DFT results

crystal, symmetry, case, functional, calculated widest gap in the density of states around E_F [eV], calculated occupied-unoccupied gap [eV], lab value
stishovite (SiO2), P42/mnm, -, PBEsol0, 7.622, 7.622, "optical gap = 8.75 eV (single crystal, 290 K, optical absorption threshold)"
ScIn2GaO6, R3, "Pb substituting for Ga, 1 in 4", revPBE, 1.450, 0.000, -